Formula & Space group & Method & Result & measured \\
\hline
CaPtIn$_{6}$ & #123 & DFT (r2SCAN) & unscreened plasma energy of free electrons 5.08 eV; least unscreened plasma energy over polarisations 4.84 eV; lowest plasmon 11.73 eV; plasmonic quality −ε1/ε2 at 633 nm 0.06; sunlight absorbed by an opaque piece 34 %; daylight through a 10 nm film 15 % & - \\
MgZr$_{5}$Zn$_{4}$ & #123 & DFT (r2SCAN) & unscreened plasma energy of free electrons 1.97 eV; least unscreened plasma energy over polarisations 1.79 eV; lowest plasmon 15.06 eV; sunlight absorbed by an opaque piece 44 %; daylight through a 10 nm film 18 %; width of hyperbolic range 0.00 eV & - \\
Hf$_{2}$PdZn$_{3}$ & #191 & DFT (r2SCAN) & unscreened plasma energy of free electrons 4.04 eV; least unscreened plasma energy over polarisations 3.24 eV; lowest plasmon 14.24 eV; plasmonic quality −ε1/ε2 at 633 nm 0.10; sunlight absorbed by an opaque piece 41 %; daylight through a 10 nm film 27 % & - \\
LaMgPdSn$_{2}$ & #119 & DFT (r2SCAN) & unscreened plasma energy of free electrons 3.57 eV; least unscreened plasma energy over polarisations 3.03 eV; lowest plasmon 13.19 eV; sunlight absorbed by an opaque piece 47 %; daylight through a 10 nm film 27 %; width of hyperbolic range 0.00 eV & - \\
Sc2Pt2Ge3 & Cmcm & DFT (r2SCAN) & unscreened plasma energy of free electrons 2.39 eV; least unscreened plasma energy over polarisations 1.78 eV; lowest plasmon 17.28 eV; sunlight absorbed by an opaque piece 49 %; daylight through a 10 nm film 22 %; width of hyperbolic range 0.00 eV & - \\
TlLa$_{5}$Te$_{4}$ & #87 & r²SCAN+rVV10 & unscreened plasma energy of free electrons 2.87 eV; least unscreened plasma energy over polarisations 2.70 eV; lowest plasmon 10.52 eV; sunlight absorbed by an opaque piece 60 %; daylight through a 10 nm film 55 %; width of hyperbolic range 0.00 eV & - \\
CaNiCu & #8 & DFT (r2SCAN) & unscreened plasma energy of free electrons 4.29 eV; least unscreened plasma energy over polarisations 3.76 eV; lowest plasmon 7.32 eV; plasmonic quality −ε1/ε2 at 633 nm 0.36; sunlight absorbed by an opaque piece 40 %; daylight through a 10 nm film 33 % & - \\
Sr$_{2}$MgAg$_{3}$Zn$_{4}$ & #115 & DFT (r2SCAN) & unscreened plasma energy of free electrons 5.31 eV; least unscreened plasma energy over polarisations 4.24 eV; lowest plasmon 9.27 eV; plasmonic quality −ε1/ε2 at 633 nm 1.9; sunlight absorbed by an opaque piece 21 %; daylight through a 10 nm film 39 % & - \\
Mg3Ag2In & P4/mmm & DFT (r2SCAN) & unscreened plasma energy of free electrons 7.78 eV; least unscreened plasma energy over polarisations 7.62 eV; lowest plasmon 9.91 eV; plasmonic quality −ε1/ε2 at 633 nm 1.8; sunlight absorbed by an opaque piece 16 %; daylight through a 10 nm film 23 % & - \\
LuCuAs2 & P4/nmm & DFT (r2SCAN) & unscreened plasma energy of free electrons 5.41 eV; least unscreened plasma energy over polarisations 1.39 eV; lowest plasmon 17.52 eV; sunlight absorbed by an opaque piece 45 %; daylight through a 10 nm film 36 %; width of hyperbolic range 0.90 eV & - \\
Sr$_{2}$PdIn$_{3}$ & #194 & DFT (r2SCAN) & unscreened plasma energy of free electrons 3.92 eV; least unscreened plasma energy over polarisations 3.35 eV; lowest plasmon 11.13 eV; plasmonic quality −ε1/ε2 at 633 nm 0.51; sunlight absorbed by an opaque piece 38 %; daylight through a 10 nm film 35 % & - \\
Pd$_{2}$CuGe & #63 & DFT (r2SCAN) & unscreened plasma energy of free electrons 5.52 eV; least unscreened plasma energy over polarisations 5.37 eV; lowest plasmon 14.75 eV; plasmonic quality −ε1/ε2 at 633 nm 0.22; sunlight absorbed by an opaque piece 37 %; daylight through a 10 nm film 29 % & - \\
CaAg$_{2}$In$_{5}$ & #71 & DFT (r2SCAN) & unscreened plasma energy of free electrons 5.18 eV; least unscreened plasma energy over polarisations 4.60 eV; lowest plasmon 10.51 eV; plasmonic quality −ε1/ε2 at 633 nm 0.94; sunlight absorbed by an opaque piece 26 %; daylight through a 10 nm film 18 % & - \\
Ta$_{6}$NbGa & #200 & DFT (r2SCAN) & unscreened plasma energy of free electrons 3.25 eV; lowest plasmon 20.92 eV; plasmonic quality −ε1/ε2 at 633 nm 0.24; sunlight absorbed by an opaque piece 34 %; daylight through a 10 nm film 18 %; mean interband ε2 from 800 to 2500 nm 73 & - \\
CaAu$_{3}$Ga & #205 & DFT (r2SCAN) & unscreened plasma energy of free electrons 2.61 eV; lowest plasmon 11.04 eV; plasmonic quality −ε1/ε2 at 633 nm 0.56; sunlight absorbed by an opaque piece 33 %; daylight through a 10 nm film 24 %; mean interband ε2 from 800 to 2500 nm 53 & - \\
Sr3Ag8In3 & Immm & DFT (r2SCAN) & unscreened plasma energy of free electrons 4.23 eV; least unscreened plasma energy over polarisations 4.07 eV; lowest plasmon 8.80 eV; plasmonic quality −ε1/ε2 at 633 nm 1.1; sunlight absorbed by an opaque piece 25 %; daylight through a 10 nm film 34 % & - \\
ZrPd$_{5}$Al & #123 & DFT (r2SCAN) & unscreened plasma energy of free electrons 4.06 eV; least unscreened plasma energy over polarisations 3.31 eV; lowest plasmon 9.58 eV; interband onset 0.68 eV; sunlight absorbed by an opaque piece 46 %; daylight through a 10 nm film 10 % & - \\
Rh$_{2}$GaAl & #225 & DFT (r2SCAN) & unscreened plasma energy of free electrons 5.04 eV; lowest plasmon 19.88 eV; sunlight absorbed by an opaque piece 49 %; daylight through a 10 nm film 33 %; mean interband ε2 from 800 to 2500 nm 17 & - \\
La$_{2}$RhAuZn & #11 & DFT (r2SCAN) & unscreened plasma energy of free electrons 2.93 eV; least unscreened plasma energy over polarisations 2.34 eV; lowest plasmon 11.72 eV; plasmonic quality −ε1/ε2 at 633 nm 0.11; sunlight absorbed by an opaque piece 42 %; daylight through a 10 nm film 29 % & - \\
SmPtSi & I41md & DFT (r2SCAN) & unscreened plasma energy of free electrons 3.91 eV; least unscreened plasma energy over polarisations 3.67 eV; lowest plasmon 15.17 eV; plasmonic quality −ε1/ε2 at 633 nm 0.35; sunlight absorbed by an opaque piece 44 %; daylight through a 10 nm film 42 % & - \\
PdTe$_{2}$ & #62 & r²SCAN+rVV10 & unscreened plasma energy of free electrons 3.85 eV; least unscreened plasma energy over polarisations 3.58 eV; lowest plasmon 17.46 eV; plasmonic quality −ε1/ε2 at 633 nm 0.55; sunlight absorbed by an opaque piece 32 %; daylight through a 10 nm film 20 % & PdTe2 (P-3m1): plasma energy = 4.5 eV (roughly, in the basal plane, at a low temperature, from the optical conductivity's spectral weight, on a single crystal) \\
La$_{2}$Co$_{2}$Te & #194 & DFT (r2SCAN) & unscreened plasma energy of free electrons 2.08 eV; least unscreened plasma energy over polarisations 1.23 eV; lowest plasmon 12.79 eV; sunlight absorbed by an opaque piece 57 %; daylight through a 10 nm film 31 %; width of hyperbolic range 0.26 eV & - \\
Zr2Zn3Sn & Fmmm & DFT (r2SCAN) & unscreened plasma energy of free electrons 2.98 eV; least unscreened plasma energy over polarisations 2.15 eV; lowest plasmon 15.43 eV; sunlight absorbed by an opaque piece 49 %; daylight through a 10 nm film 28 %; width of hyperbolic range 0.00 eV & - \\
Ca$_{2}$Pt$_{4}$Si$_{3}$As & #115 & DFT (r2SCAN) & unscreened plasma energy of free electrons 4.64 eV; least unscreened plasma energy over polarisations 2.25 eV; lowest plasmon 17.90 eV; plasmonic quality −ε1/ε2 at 633 nm 0.64; sunlight absorbed by an opaque piece 36 %; daylight through a 10 nm film 36 % & - \\